Simulation summary

compound; space group; observed; functional; volume [Å³/atom]
mercury(II) metavanadate (HgV₂O₆); C2/m; HgV2O6 (Pbca): volume 11.69 Å³/atom (293 K, diffraction); r2SCAN meta-GGA; 13.3
vanadyl trifluoride (VOF₃); P2₁/c; volume 13.02 Å³/atom (183 K, diffraction); r2SCAN meta-GGA; 13.6
Os₂Al₃; I4/mmm; -; r2SCAN meta-GGA; 13.7
Mg₃BiN; P6₃/mmc; -; r2SCAN+rVV10; 18.6